SnPtTe [Pca2<sub>1</sub>, no. 29], (1 0 0)-oriented surface, 13.0 Å thick film | DFT-LDA | density of states within about 0.2 eV of the Fermi level 0.408 states/eV per atom
Fe<sub>4</sub>RuTi<sub>5</sub> [P4/mmm, no. 123], (1 1 0)-oriented surface, 4.2 Å thick film | HSE06 hybrid DFT | theoretical band gap 0.00 eV
RuNb<sub>3</sub> [Pm-3n, no. 223] | AM05 | density of states within about 0.4 eV of the Fermi level 0.766 states/eV per atom
scheelite-type scandium vanadate, (1 0 1)-oriented surface, 13.2 Å thick film | r2SCAN meta-GGA | theoretical band gap 2.89 eV; vs measured: bulk ScVO4 (I41/amd): optical gap 3.49 eV (77 K, lowest band of the luminescence excitation spectrum)
NiPdTe [Pnma, no. 62], (0 1 0)-oriented surface, 9.4 Å thick film | r2SCAN meta-GGA | work function 4.73 eV
ZnCaGe [P6<sub>3</sub>/mmc, no. 194], (11-20)-oriented surface, 4.2 Å thick film | HSE06 hybrid DFT | theoretical band gap 0.27 eV
HgCdSSe [P3m1, no. 156], (11-20)-oriented surface, 6.4 Å thick film | DFT (PBEsol) | ionization energy 5.77 eV
PtCaSiGe<sub>2</sub> [I4mm, no. 107], (1 0 0)-oriented surface, 13.1 Å thick film | r2SCAN+SOC (remark: doubtful: it includes the strain energy of another functional's geometry) | surface energy 0.83 J/m2